DFT results

Calculations on Ta2IrCo5 in Amm2 with PBEsol (remark: without LO-TO splitting) yield a highest zone-center phonon frequency of 291 cm-1.
Calculations on kesterite Cu2ZnSnSe4 in I-4 (-0.75% biaxial strain in the (001) plane) with PBEsol (remark: doubtful) yield a mean in-plane stress, positive in tension of -0.543 GPa.
With AM05, we obtain for GeMn3 in Pm-3m a formation energy of -0.07 eV/atom.
Calculations on RuAuAg2 in Pmm2 with PBE yield a density of states within about 0.2 eV of the Fermi level of 0.731 states/eV per atom and a mean Fermi velocity of 3.569 10⁵ m/s.
With MACE-MPA-0 (machine-learned potential), we obtain for Ti5NbC3N3 in P3m1 (-3% uniaxial strain along [1-100], other dimensions held) an energy relative to the unstrained cell of 16.42 meV/atom and a uniaxial stress, positive in tension of -18.18 GPa.
Calculations on In3P2Sb in I-4m2 (-0.5% isotropic strain within the (110) plane) with PBE yield a strain normal to the (110) plane of 0.568 %.
Calculations on Au in Fm-3m with PET-OMat-S (machine-learned potential) yield a shear modulus (Hill average) of 2.76 GPa, a Young's modulus (Hill average) of 8.23 GPa, an elastic constant C11 of 132.8 GPa, an elastic constant C12 of 130.8 GPa and an elastic constant C44 of 5.35 GPa. In experiments on it, the shear modulus is 27.5 GPa, the Young's modulus is 77 GPa (298 K, commercial purity), the C11 is 186 GPa (single crystal, 298 K, adiabatic), the C12 is 157 GPa (fcc, single crystal, 298 K) and the C44 is 42 GPa (cubic, single crystal, 296.5 K).
With LDA, we obtain for SnGe in Fmmm a density of states within about 0.2 eV of the Fermi level of 0.387 states/eV per atom and a mean Fermi velocity of 8.975 10⁵ m/s.
Calculations on Ge4NbTi in F222 (-1.5% isotropic strain within the (001) plane) with CHGNet 0.3.0 (machine-learned potential) yield an energy relative to the unstrained cell of 5.795 meV/atom and a mean in-plane stress, positive in tension of -3.601 GPa.
Calculations on PdPtSi in F-43m (+3% isotropic strain within the (001) plane) with PBEsol yield a density of states within about 0.2 eV of the Fermi level of 0.397 states/eV per atom, a mean Fermi velocity of 7.610 10⁵ m/s and a mean in-plane stress, positive in tension of 7.752 GPa.
Calculations on M'-O4TaY in P2/c (P2/c symmetry prior to optimization) with RPBE yield a calculated band gap of 4.14 eV. When it is measured, the band gap is 5.1 eV (powder, absorption edge and luminescence excitation).
Calculations on AuCuO8Re2 in I-4 with mBJ (remark: doubtful) yield a hole mass (harmonic mean over directions) of 3.923 m_e.
Calculations on Sr2HfPbO6 in P4/mmm with MACE-MPA-0 (machine-learned potential) yield a formation energy of -2.63 eV/atom.
Calculations on Mo3S6Se2Ta in Pm (+2% isotropic strain within the (001) plane) with r2SCAN+rVV10 yield a density of states within about 0.4 eV of the Fermi level of 0.229 states/eV per atom.
Calculations on La3RuAl2O9 in P4/mmm with MACE-MPA-0 (machine-learned potential) yield a lowest optical phonon at the zone centre (negative if imaginary) of 37.14 cm⁻¹.
Calculations on CoF3 in R-3c (under +3.6% shear between [11-20] and [0001]) with PBE yield a density of states within about 0.2 eV of the Fermi level of 0.863 states/eV per atom, a spin polarisation near the Fermi level of -57.65 %, a largest spin moment on one atom of 1.859 μB, an energy relative to the unstrained cell of 2.748 meV/atom and a shear stress of 2.045 GPa. Measurements on unstrained CoF3 (R-3c) find an ordered moment of 4.4 μB (for Co, 4.2 K).
With PBE+D3(BJ), we obtain for ReMoS2Se2 in P3m1 a density of states at the Fermi level of 0.518 states/eV per atom, a shear modulus (Hill average) of 38.80 GPa, a Young's modulus (Hill average) of 94.49 GPa, an elastic constant C11 of 164.4 GPa, an elastic constant C12 of 23.09 GPa and an elastic constant C13 of 26.01 GPa.
Calculations on Rb2PdF6 in Fm-3m with SevenNet-l3i5 (machine-learned potential) yield a volume of 18.7 Å³/atom. In experiments on it, the volume is 17.48 Å³/atom (diffraction).
With optB86b-vdW, we obtain for HfNZr in Cmmm a density of states within about 0.2 eV of the Fermi level of 0.466 states/eV per atom.
With LAK, we obtain for cubic AlO4V2 a net magnetic moment of 0.71 μB/atom.
With MACE-MPA-0 (machine-learned potential), we obtain for GdLaRu4Si4 in Cmmm (+1% biaxial strain in the (010) plane, other dimensions held) an energy relative to the unstrained cell of 3.593 meV/atom and a mean in-plane stress, positive in tension of 3.231 GPa.
Calculations on Cd3F2Br2Cl2 in Fmmm (+0.5% uniaxial strain along [001]) with PBE yield an energy relative to the unstrained cell of 0.038 meV/atom and a uniaxial stress, positive in tension of 0.147 GPa.
Calculations on half-Heusler BiLuNi in F-43m (-1.5% isotropic strain within the (001) plane) with PBE yield a volume of 21.6 Å³/atom.
Calculations on AlGaInO6Sc in R3 (uniaxial [0001] strain of -0.75%) with HSE06 yield a calculated band gap of 5.09 eV.